Computed values

Crystal & Symmetry & experimental value & Method & Volume [Å^3/atom] \\
\hline
SnF2 (tin difluoride) & P4_2/mnm & SnF2 (P212121): volume 18.11 Å³/atom (diffraction) & SevenNet-l3i5 (machine-learned potential) & 19.5 \\
Nb4O5S5 & P-1 & - & PBEsol & 22.6 \\
Dy2Fe14Ga3C2 & C2/m & - & PBE & 12.7 \\
HfAlC2 & R-3m & - & optB88-vdW & 11.3 \\